We ran hybrid DFT (HSE06) on Li$_2$PbGeS$_3$Se in Cm and found that its E$_f$ is -0.9 eV atom⁻¹. When magnesium nitride chloride in R$\bar{3}$m is calculated with LAK (remark: doubtful: it includes the strain energy of another functional's geometry), the E$_f$ is -1.4 eV atom⁻¹. We ran r²SCAN+D3(BJ) on osmium(VIII) oxide in I$\bar{4}$2m (pressure: 8 GPa) and found that its frequency of the lowest Γ-point optical mode (negative values denote imaginary frequencies) is 194.2 cm-1. We ran DFT-PBEsol on cesium aluminate in I4$_1$/amd and found that its E$_f$ is -2.6 eV atom⁻¹. When intermetallic Ba$_2$ZnCuAl$_6$ in R$\bar{3}$m is calculated with DFT (LDA) (remark: doubtful: it includes the strain energy of another functional's geometry), the E$_f$ is -0.1 eV atom⁻¹. We ran evGW@r²SCAN on MgZn$_3$Se$_2$Te$_2$ in P3m1 ((0001) plane strained biaxially by -1.2%) and found that its theoretical band gap is 2.3 eV. When calcium manganese tin germanide (Ca$_4$Mn$_4$Sn$_3$Ge) in I4mm is calculated with DFT (r2SCAN) (remark: not the ground state; doubtful), the Voigt–Reuss–Hill shear modulus is 30.46 GPa, the E$_{VRH}$ is 75.70 GPa, the C11 is 88.69 GPa, the C12 is 19.62 GPa, the C13 is 36.26 GPa and the C33 is 80.23 GPa. We ran PET-OMAD-S (machine-learned potential) on Ga$_2$AlN$_2$P in P3m1 and found that its Voigt–Reuss–Hill shear modulus is 63.86 GPa, its E$_{VRH}$ is 165.2 GPa, its C11 is 217.9 GPa, its C12 is 97.34 GPa, its C13 is 69.97 GPa and its C33 is 292.7 GPa. We ran rVV10 on Al2GeS in I-42d and found that its theoretical lowest direct band-gap energy E$_{dir}$ is 1.574 eV. When intermetallic MgIrGa in I4mm is calculated with DFT (LDA), the electronic density of states near the Fermi level (within about 0.2 eV) is 0.403 states/eV per atom and the Fermi-surface average of v$_F$ is 3.502 10⁵ m/s. When intermetallic Pd$_3$Au$_2$Sn in P2/m is calculated with DFT-PBEsol, the electronic density of states near the Fermi level (within about 0.4 eV) is 0.324 states/eV per atom and the highest Gamma-point phonon wavenumber of the calculated cell is 192.6 cm-1. We ran HISS on Cu2Sc2SeSTe2 in C2 and found that its theoretical lowest direct band-gap energy E$_{dir}$ is 1.271 eV and its directionally averaged hole effective mass (harmonic mean) is 0.324 m0. When iron iridium silicide (FeIrSi$_8$) in Cmmm is calculated with BEEF-vdW, the V/N is 15 Å³ per atom. When wurtzite CdS in P63mc (+2% uniaxial strain along [0001]) is calculated with DFT (r2SCAN), the V/N is 26 Å³ per atom. Measurements on unstrained CdS (P63mc) find a volume of 25.12 Å³/atom (diffraction). When Zn$_4$Se$_2$STe in Pm is calculated with DFT-PBEsol (remark: doubtful), the ⟨ε$_∞$⟩ is 7.508 and the long-wavelength refractive index n$_∞$ averaged over polarisation directions is 2.740. When AgInTe2 in R-3m is calculated with DFT-PBEsol, the C33 is 85.60 GPa, the C44 is 32.05 GPa, the ν (Hill average) is 0.324, the longitudinal sound speed in the polycrystalline material is 3.541 km s⁻¹, the speed of sound (shear waves, polycrystal) is 1.807 km s⁻¹ and the elastic Debye temperature θ$_D$ is 203.3 K. As measured, AgInTe2 (I-42d) has a longitudinal speed of sound of 3.12 km/s (at room temperature, by ultrasonic pulse-echo, on a polycrystal), a transverse speed of sound of 1.504 km/s (polycrystal, 295 K, ultrasonic pulse-echo) and a Debye temperature of 156 K (calorimetric, low-temperature heat capacity). We ran r²SCAN+D3(BJ) on In$_2$Ga$_2$STe$_3$ in P3m1 and found that its V/N is 31 Å³ per atom. We ran DFT (r2SCAN) on zinc iridium selenide (ZnIr$_2$Se$_4$) in Fd$\bar{3}$m and found that its frequency of the lowest Γ-point optical mode (negative values denote imaginary frequencies) is 90.10 cm-1, its orientation-averaged phonon thermal conductivity at 300 K is 17.52 W/(m K) and its average lattice thermal conductivity of the isotopically pure crystal at 300 K is 17.87 W/(m K). We ran vdW-DF-cx on intermetallic ZrAuZn$_2$ in Fm$\bar{3}$m and found that its theoretical band gap is 0.0 eV. When yttrium gallium nitride (Y$_3$GaN) in Pm$\bar{3}$m (+1.6% strain along the [001] axis, no transverse cell relaxation) is calculated with DFT-PBEsol, the electronic density of states near the Fermi level (within about 0.2 eV) is 0.364 states/eV per atom, the unscreened plasma energy averaged over polarisation directions is 3.208 eV, the ħω_p,ab is 3.188 eV, the intraband plasma energy for polarisation parallel to the c axis is 3.249 eV, the direction-averaged ρλ is 22.65 10⁻¹⁶ Ω m² and the ab-plane ρ × λ is 22.98 10⁻¹⁶ Ω m². When calcium aluminum gallium oxide (CaAlGa$_3$O$_7$) in P1 (+2% strain along the [010] axis, no transverse cell relaxation) is calculated with DFT (r2SCAN) (remark: without LO-TO splitting), the highest optical phonon frequency at Γ is 864 cm-1. We ran hybrid DFT (HSE06) on magnesium zinc oxide (Mg$_5$ZnO$_6$) in P$\bar{3}$m1 ((0001) plane strained biaxially by +2.25%) and found that its theoretical lowest direct band-gap energy E$_{dir}$ is 5.153 eV. When akimotoite (MgSiO3) in R-3 (+2.25% shear strain between [11-20] and [0001]) is calculated with DFT (r2SCAN), the frequency of the lowest Γ-point optical mode (negative values denote imaginary frequencies) is 287.1 cm-1. When TiRhNi2 in I4/mmm is calculated with DFT (r2SCAN), the E$_f$ is -0.5 eV atom⁻¹.